Computed values

Task: estimate the Stillinger-Weber (force field) result for 8H-ZnS (#186) (+1.2% biaxial strain in the (11-20) plane).
Answer: volume 20 Å³ per atom
When unstrained ZnS (8-layer polytype, P63mc) is measured, the volume is 19.71 Å³/atom (diffraction).

Task: estimate the HSE06 result for Cs3SO4F (P-43m).
Answer: bulk modulus 25 GPa

Q: What does HSE06 give for AuYSi (#194) (on the lattice of YCuSi)?
A: The density of states within about 0.2 eV of the Fermi level is 0.346 states/eV per atom, the shear modulus (Hill average) is 79.31 GPa, the Young's modulus (Hill average) is 203.6 GPa, the elastic constant C11 is 326.5 GPa, the elastic constant C12 is 136.2 GPa and the elastic constant C13 is 103.3 GPa.

Q: What does PBEsol give for AgGe2Te3 (C2/c)?
A: The density of states within about 0.4 eV of the Fermi level is 0.426 states/eV per atom.